Calculated properties

hexagonal YH2F (space group P6/mmm, no. 191) | DFT (r2SCAN) | volume 13.9 Å³/atom
monoclinic ordered Sn0.125Si0.875 (space group Cm, no. 8) | PET-OMat-S (machine-learned potential) | volume 22.1 Å³/atom
cubic ordered Al0.75Ga0.25P (space group P-43m, no. 215) | DFT (r2SCAN) | volume 20.5 Å³/atom
fcc Ag | PBE+D3(BJ) | volume 16.9 Å³/atom [experiment: volume 17.06 Å³/atom (diffraction)]
Au2AgSn (space group P-6m2) | MACE-MPA-0 (machine-learned potential) | volume 22.7 Å³/atom
orthorhombic Au3Bi (space group Pmmn, no. 59) | PET-OMat-S (machine-learned potential) | volume 21.4 Å³/atom
tetragonal Ca4ZnO5 (space group I4/m, no. 87) | PET-MAD-S 1.6 (machine-learned potential) | volume 13.0 Å³/atom
NbP (space group I41md) | DFT (LDA) | volume 15.3 Å³/atom